Simulation summary

When the Ba-Zn-Sn compound BaZnSn (space group P6$_3$/mmc, no. 194) is calculated with DFT-r2SCAN, the volume is 31.7 Å³ per atom. Experiment gives it a volume of 31.37 Å³/atom (diffraction).
When La4RhZn (space group F-43m) is calculated with DFT-r2SCAN, the volume is 29.1 Å³ per atom.
We ran r2SCAN+rVV10 on Hg2BrF2 (space group P-1) and found that its volume is 20.2 Å³ per atom.
We ran DFT-r2SCAN on La3Cu2Sn7 (space group Cmmm) and found that its volume is 25.6 Å³ per atom.
We ran DFT-r2SCAN on the Zr-Ru-Ag compound Zr$_5$Ru$_4$Ag (space group P4/mmm, no. 123) and found that its volume is 17.9 Å³ per atom.
We ran DFT-r2SCAN on LuPdAs (lutetium palladium arsenide) (space group P$\bar{6}$2m, no. 189) and found that its volume is 18.4 Å³ per atom.
When Y2Zn2Si3 (space group Cmcm) is calculated with DFT-r2SCAN, the volume is 18.2 Å³ per atom.
We ran DFT-r2SCAN on the Mn-Ni-Cu compound MnNi$_3$Cu (space group C2, no. 5) and found that its volume is 11.3 Å³ per atom.
When SnLiSbS$_4$ (space group Imma, no. 74) is calculated with DFT-r2SCAN, the volume is 23.3 Å³ per atom.
When the Eu-Pt-Ag compound EuPt$_4$Ag (space group F$\bar{4}$3m, no. 216) is calculated with DFT-r2SCAN, the volume is 18.2 Å³ per atom.
When Y5Al4 (space group P21/c) is calculated with DFT-r2SCAN, the volume is 26.5 Å³ per atom.
When the Hf-Fe-Pt compound Hf$_5$Fe$_4$Pt (space group P4/mmm, no. 123) is calculated with DFT-r2SCAN, the volume is 16.1 Å³ per atom.